Computed values

DFT (PBE) gives TiNbMo2 (Imm2) a volume per atom of 16.4 Å3/atom.

GFN1-xTB (tight binding) gives Ga4Al3P7 (R3m) (ordered R3m structure with 29% unlike-atom pairs) a volume per atom of 22.0 Å3/atom.

DFT (PBE) predicts that ordered Sn0.25Si0.25Ge0.5 (P3m1) (uniaxial strain ∥ [1-100]: +2.4%) has a volume per atom of 26.2 Å3/atom.

RPBE predicts that WIr (P4/mmm) has a volume per atom of 15.3 Å3/atom. In experiments on WIr (Pmma), the volume is 14.78 Å³/atom (diffraction).

DFT (PBE) predicts that Co3Pd2Ni3 (Pm) (under biaxial strain of -2% in the (001) plane) has a volume per atom of 11.9 Å3/atom.

DFT (PBEsol) predicts that Mg2Pb (Fm-3m) has a volume per atom of 26.6 Å3/atom. When Mg2Pb (Fm-3m) is measured, the volume is 26.62 Å³/atom (diffraction).

PET-OMat-S (machine-learned potential) predicts that V6AlSb (Pm-3) (under biaxial strain of +3% in the (111) plane) has a volume per atom of 14.9 Å3/atom.

GFN1-xTB (tight binding) gives Ga5AlP3As3 (Cm) (uniaxial strain ∥ [100]: +2%) a volume per atom of 23.0 Å3/atom.

DFT (r2SCAN) predicts that KRbCd2O3 (R-3m) (at 3 GPa) has a volume per atom of 22.7 Å3/atom.

DFT (PBE) predicts that TiTaWVC2 (Pm) (uniaxial strain ∥ [100]: +1.5%) has a volume per atom of 12.7 Å3/atom.

DFT (PBE) predicts that CLYC (Cs2LiYCl6) has a volume per atom of 29.9 Å3/atom. Measurements on it find a volume of 28.82 Å³/atom (diffraction).

DFT (r2SCAN) gives WNb2Mo3Co7 (R3m) (remark: doubtful) a volume per atom of 13.2 Å3/atom.

DFT (PBE) predicts that MgCuAsBr (P4/mmm) has a volume per atom of 20.1 Å3/atom.

DFT-LDA gives KAgO (I4/mmm) a volume per atom of 20.4 Å3/atom. In the lab, it shows a volume of 22.40 Å³/atom (diffraction).

r2SCAN+rVV10 gives rhombohedral graphite (C) (under biaxial strain of +1.5% in the (0001) plane) a volume per atom of 9.0 Å3/atom. Experiment gives unstrained C (R-3m) a volume of 8.74 Å³/atom (diffraction).

DFT (PBEsol) gives Cd3SSeTe (P1) (ordered Cm structure with 71% unlike-atom pairs) a volume per atom of 28.8 Å3/atom.